First-principles data

Crystal; Symmetry; System; Method; Remark; Result; experiment
(100) MnP-type nickel monosilicide surface; -; thickness t = 5.1 Å; AM05; -; workfunction 4.69 eV; NiSi (Pnma): work function 4.84 eV
CrTaO4; Cmmm; (010) surface, 9.8 Å film; PBE; -; workfunction 5.24 eV; -
CoV2O6; C2/m; neutral O vacancy (site 2 of 3), 27-atom cell; PBEsol; -; calculated HOMO-LUMO gap 0.000 eV; -
In3AlN4; P3m1; (11-20) surface, 3.4 Å film; PBE; -; calculated lowest direct bandgap 1.493 eV; -
TaP; I41md; (110) surface, 7.1 Å film; PBE; -; calculated Eg 0.00 eV; bulk TaP (I41md): band gap 0 eV (metallic, no gap)
dilithium cuprate (Li2CuO2); No. 71; (010) surface plane, thickness t = 3.7 Å; r2SCAN; -; magnetic moment 0.20 μB/atom; -
columbite titanium(IV) oxide; -; Nb replacing Ti, x_Nb = 25%; PBE; -; "total spin magnetic moment of the cell 1 μB; highest spin magnetic moment among all atomic sites 0.334 μB"; -
yellow thallium monoiodide; -; -; HSE06@PBE; -; calculated lowest direct bandgap 2.533 eV; band gap 2.8 eV
zirconium chloronitride (ZrNCl); -; two-dimensional crystal; HSE06@PBE; -; valence band maximum below the vacuum level 7.10 eV; -
TiGeSi; Fdd2; (100) surface, 6.2 Å film; LDA; doubtful: it includes the strain energy of another functional's geometry; surface energy σ 2.21 J/m²; -
cadmium indium selenide (CdIn2Se4); No. 111; -; MACE-MPA-0 (machine-learned potential); -; V/N 30.8 Å³/atom; -
Hf2Se6Zr; No. 164; Bi replacing Zr, on 1 of 4 sublattice sites; PBE+D3(BJ); -; "calculated width of the largest electronic gap close to EF 0.215 eV; calculated HOMO-LUMO gap 0.000 eV"; -